DFT results

CsK2CdBr5 in I4/mcm by r2SCAN+rVV10 -> electron occupation of the 4p subshell per bromine atom 5.7, occupied Br 4p band center relative to the valence band maximum -1.52 eV
SrPdPt4 in P-6m2, hexagonal by DFT-r2SCAN -> compression modulus 167 GPa
ScMgNiPt in F-43m, cubic by DFT-r2SCAN -> reflection dip wavelength λ_dip 460 nm, reflectance at the local minimum of the reflection spectrum 36 %
AlCrF6 in P-31c, trigonal by r2SCAN+U -> m_e* in the ab plane 39 m_e
SrCu2O2 in I4_1/amd, tetragonal by DFT-r2SCAN -> m_e* in the ab plane 0.43 m_e, electron effective mass along the c axis 0.55 m_e
Hf2Au2In in P4_2/mnm, tetragonal by DFT-r2SCAN -> reflectivity for light of wavelength 450 nm 52 %, reflectivity for light of wavelength 550 nm 55 %, reflectivity for light of wavelength 633 nm 57 %, reflectivity for light of wavelength 650 nm 58 %
CeZnIn in P63/mmc by DFT-r2SCAN -> average net Bader charge per Ce atom 1.32 e, average net Bader charge per Zn atom -0.49 e, average net Bader charge per In atom -0.83 e
Y4AuC2Sb in P-6m2, hexagonal by DFT-r2SCAN -> ε_2^inter(0.5 eV) 49, ε_2^inter(0.75 eV) 13, ε_2^inter(1 eV) 9.3, ε_2^inter(1.25 eV) 11, ε_2^inter(1.5 eV) 13, ε_2^inter(2 eV) 15
LaRu2Zn2C in P4/mmm, tetragonal by DFT-r2SCAN -> unscreened plasma frequency 3.85 eV, Fermi-surface rms average of v_F 4.39 ×10⁵ m/s, λ × ρ_0 15.4 ×10⁻¹⁶ Ω m², minimum plasma energy ħω_p 3.09 eV, maximum plasma energy ħω_p 4.17 eV, resistivity–mean free path product along the best axis 12.8 ×10⁻¹⁶ Ω m²
ordered CaPt2Sn0.5Si1.5 in P-4m2, tetragonal by DFT-r2SCAN -> ε_2^inter(3 eV) 6.4, ε_2^inter(5 eV) 6.6
Sr2PbNiO5 in Cmc21 by DFT-HSE06 -> computed minimum vertical gap between the valence and conduction bands 1.58 eV, computed electronic band gap E_g with SOC included 1.60 eV
Hf5NbZn4 in P4/mmm by DFT-r2SCAN -> ε_2^inter(3 eV) 16, ε_2^inter(5 eV) 10
SrTmCuSe3 in Cmcm, orthorhombic by DFT-r2SCAN -> volume 24 Å^3/atom
Tl3PbBr5 in P4_1, tetragonal by r2SCAN+rVV10 -> volume 32 Å^3/atom; vs expt.: volume 34.10 Å³/atom (diffraction)
MgPd3Sn3 in R-3, rhombohedral by DFT-r2SCAN -> ε_2^inter(0.5 eV) 19, ε_2^inter(0.75 eV) 11, ε_2^inter(1 eV) 9.4, ε_2^inter(1.25 eV) 13, ε_2^inter(1.5 eV) 18, ε_2^inter(2 eV) 20
C7H7BrO in P2_1, monoclinic by r2SCAN+rVV10 shifted to the HSE06 gap -> n(0) 1.77, electronic part of the relative permittivity (ε_el) 3.14, index of refraction at 589 nm 1.81, static electronic birefringence 0.066, double refraction for 589 nm light 0.071, V-number 25
Sc6MnGa2 in P-62m by DFT-r2SCAN -> colour parameter L* 71, CIE a* 3, CIELAB b* -1, chroma (C*_ab) 3
Tl4Br3F2 in C2/m, monoclinic by r2SCAN+rVV10 -> reflection dip wavelength λ_dip 480 nm, reflectance at the local minimum of the reflection spectrum 8 %
ScTi2 in Cmcm, orthorhombic by DFT-r2SCAN -> Sc 3d projected DOS at the Fermi level (states/eV per Sc atom) 0.23, Ti 3d projected DOS at the Fermi level (states/eV per Ti atom) 0.48
BaCu in Pnma, orthorhombic by DFT-r2SCAN -> average net Bader charge per Ba atom 0.97 e, average net Bader charge per Cu atom -0.97 e
Fr2ZnF4 in I4/mmm, tetragonal by DFT-r2SCAN -> hole eff. mass (ab plane) 3.0 m_e
TlAg2RuCl8 in P2/m, monoclinic by r2SCAN+rVV10 -> enthalpy of formation -0.8 eV atom⁻¹
CsVH2Br8 in P-1 by r2SCAN + spin-orbit coupling -> energy separation of the spin-split valence bands 0.00 meV, k-linear spin-splitting coefficient of the valence band 0.00 eV Å, conduction-band spin splitting 0.00 meV, spin-splitting coefficient α for conduction electrons 0.00 eV Å
monoclinic BaCO3 in P21/m by DFT-r2SCAN -> splitting of the top two valence bands 0.25 eV
CsRbNpBr6 in P-31c, trigonal by r2SCAN+rVV10 -> shortest Np–Br bond length 2.76 angstrom, shortest Rb–Br bond length 3.42 angstrom, shortest Cs–Br bond length 3.65 angstrom
RaAgBr3 in C2/m, monoclinic by DFT-HSE06 -> computed minimum vertical gap between the valence and conduction bands 3.86 eV, computed electronic band gap E_g with SOC included 3.78 eV, computed E_g^dir (with SOC) 3.78 eV
NiPSe in Pmn2_1, orthorhombic by DFT-r2SCAN -> worst-axis resistivity scaling figure of merit ρ_0 × λ 13.4 ×10⁻¹⁶ Ω m²
KFe2As2 in I4/mmm by DFT-r2SCAN -> magnetic moment 0.0 μB per atom
BaPtTaO6 in P312, trigonal by DFT-r2SCAN -> magnetisation μ_0M 0.083 T, P(E_F) -97 %
ordered Ca4As0.5P2.5 in I-4, tetragonal by DFT-r2SCAN -> computed bandgap 0.0 eV
SbP in C2/m, monoclinic by r2SCAN+rVV10 -> enthalpy of formation 0.1 eV atom⁻¹
Sc2CrMn3 in P63/mmc by DFT-r2SCAN -> principal component of the electric field gradient at the scandium site -1.08 ×10²¹ V/m², (V_xx − V_yy)/V_zz at the Sc site 0.00, magnitude of the Sc quadrupole coupling constant 5.74 MHz, highest pure quadrupole resonance frequency of scandium 1.23 MHz, principal component of the electric field gradient at the chromium site -3.21 ×10²¹ V/m², (V_xx − V_yy)/V_zz at the Cr site 0.58